{"compound": "Mo2Ta", "space_group": "Fmmm", "method": "DFT-LDA", "density of states within about 0.2 eV of the Fermi level [states/eV per atom]": 0.535, "mean Fermi velocity [10⁵ m/s]": 7.359}
{"compound": "Ru2FeSn", "space_group": "Fm-3m", "method": "LDA (VWN)", "density of states within about 0.2 eV of the Fermi level [states/eV per atom]": 0.783, "mean Fermi velocity [10⁵ m/s]": 3.096, "spin polarisation near the Fermi level [%]": 44.57, "largest spin moment on one atom [μB]": 3.003, "lab value": "ordered moment = 3.16 μB (for Fe, at 15 K, by neutron diffraction, on a powder)"}
{"compound": "AlC2GaMn6", "space_group": "Fm-3m", "system": "uniaxial strain ε = -0.8% along [111]", "method": "DFT (PBE)", "remark": "doubtful", "density of states within about 0.2 eV of the Fermi level [states/eV per atom]": 0.710}
{"compound": "BaCaNb2O6", "space_group": "P4/mmm", "system": "under 10 GPa pressure", "method": "rev-vdW-DF2", "density of states within about 0.2 eV of the Fermi level [states/eV per atom]": 0.237}
{"compound": "NbTe4W", "system": "two-dimensional crystal", "method": "DFT (PBE)", "density of states within about 0.2 eV of the Fermi level [states/eV per atom]": 0.678}
{"compound": "MoNi2Si6", "space_group": "P-3m1", "system": "under 5 GPa pressure", "method": "LDA (VWN)", "density of states within about 0.2 eV of the Fermi level [states/eV per atom]": 0.283}
{"compound": "NiC3Sb4", "space_group": "I-42m", "system": "at 4 GPa", "method": "DFT (PBEsol)", "density of states within about 0.2 eV of the Fermi level [states/eV per atom]": 0.127}
{"compound": "Mo3SnTe8", "system": "two-dimensional crystal, strained -1.2% along both in-plane axes", "method": "DFT-LDA", "density of states within about 0.2 eV of the Fermi level [states/eV per atom]": 0.437}
{"compound": "CoFe2Pd", "space_group": "P-6m2", "method": "PW91", "density of states within about 0.2 eV of the Fermi level [states/eV per atom]": 1.257, "mean Fermi velocity [10⁵ m/s]": 2.267, "spin polarisation near the Fermi level [%]": -73.03, "largest spin moment on one atom [μB]": 2.688}
{"compound": "InGaBi2", "space_group": "R3m", "system": "+1.6% biaxial strain in the (0001) plane, other dimensions held", "method": "DFT-LDA", "density of states within about 0.2 eV of the Fermi level [states/eV per atom]": 0.133, "mean in-plane stress, positive in tension [GPa]": 1.450}
{"compound": "KO6Pb2Sc", "space_group": "Amm2", "method": "PW91", "remark": "doubtful", "density of states within about 0.2 eV of the Fermi level [states/eV per atom]": 0.073}
{"compound": "ordered Ta0.2Nb0.8C", "space_group": "R-3m", "system": "constrained to the TaNb4N5 lattice", "method": "DFT (r2SCAN)", "density of states within about 0.2 eV of the Fermi level [states/eV per atom]": 0.355}
{"compound": "Mo3N4V", "space_group": "P-3m1", "system": "biaxially strained by +2% in the (0001) plane", "method": "DFT (r2SCAN)", "density of states within about 0.2 eV of the Fermi level [states/eV per atom]": 0.421, "energy relative to the unstrained cell [meV/atom]": 15.89, "mean in-plane stress, positive in tension [GPa]": 12.90}
{"compound": "B4CuFe2Pt", "space_group": "Pm", "method": "SCAN", "density of states within about 0.2 eV of the Fermi level [states/eV per atom]": 0.376, "spin polarisation near the Fermi level [%]": -22.98, "largest spin moment on one atom [μB]": 1.876}
{"compound": "Li2Y", "space_group": "Fd-3m", "system": "on the lattice of Li2Ca", "method": "DFT (PBEsol)", "density of states within about 0.2 eV of the Fermi level [states/eV per atom]": 1.030}
{"compound": "CoMn3Ni4", "space_group": "Cmmm", "system": "biaxially strained by -0.8% in the (001) plane", "method": "DFT (PBE)", "remark": "doubtful", "density of states within about 0.2 eV of the Fermi level [states/eV per atom]": 0.876, "spin polarisation near the Fermi level [%]": -32.82}
{"compound": "AuInLa", "space_group": "P-62m", "method": "DFT (PBE)", "density of states within about 0.2 eV of the Fermi level [states/eV per atom]": 0.503}
{"compound": "2H-niobium(IV) selenide", "space_group": "P63/mmc", "system": "+1% (0001) biaxial strain, out-of-plane dimension fixed", "method": "GFN1-xTB (tight binding)", "remark": "doubtful: it relaxed to a cell whose proportions differ from the given one's by over 8%", "density of states within about 0.2 eV of the Fermi level [states/eV per atom]": 1.500, "energy relative to the unstrained cell [meV/atom]": 1.806, "mean in-plane stress, positive in tension [GPa]": 1.309}
{"compound": "Ag3Al5", "space_group": "P4/mmm", "system": "biaxially strained by +3% in the (001) plane", "method": "r2SCAN+D3(BJ)", "density of states within about 0.2 eV of the Fermi level [states/eV per atom]": 0.331}
{"compound": "CoCu2Ni2", "space_group": "R-3m", "method": "DFT (PBEsol)", "density of states within about 0.2 eV of the Fermi level [states/eV per atom]": 0.968, "spin polarisation near the Fermi level [%]": -63.59, "largest spin moment on one atom [μB]": 1.637}
{"compound": "Ge4Ni3Pt", "space_group": "Pm", "system": "biaxially strained by +0.5% in the (100) plane", "method": "DFT (PBE)", "density of states within about 0.2 eV of the Fermi level [states/eV per atom]": 0.366, "energy relative to the unstrained cell [meV/atom]": 0.447, "mean in-plane stress, positive in tension [GPa]": 0.829}
{"compound": "Si4TaTi2Zr", "space_group": "Pmmm", "method": "revTPSS", "density of states within about 0.2 eV of the Fermi level [states/eV per atom]": 0.549}
{"compound": "AgCu2In", "space_group": "F-43m", "method": "RPBE", "density of states within about 0.2 eV of the Fermi level [states/eV per atom]": 0.265, "mean Fermi velocity [10⁵ m/s]": 12.90}
{"compound": "BaCo2CN", "space_group": "Fmmm", "system": "+1.5% biaxial strain in the (001) plane", "method": "DFT-LDA", "density of states within about 0.2 eV of the Fermi level [states/eV per atom]": 0.560}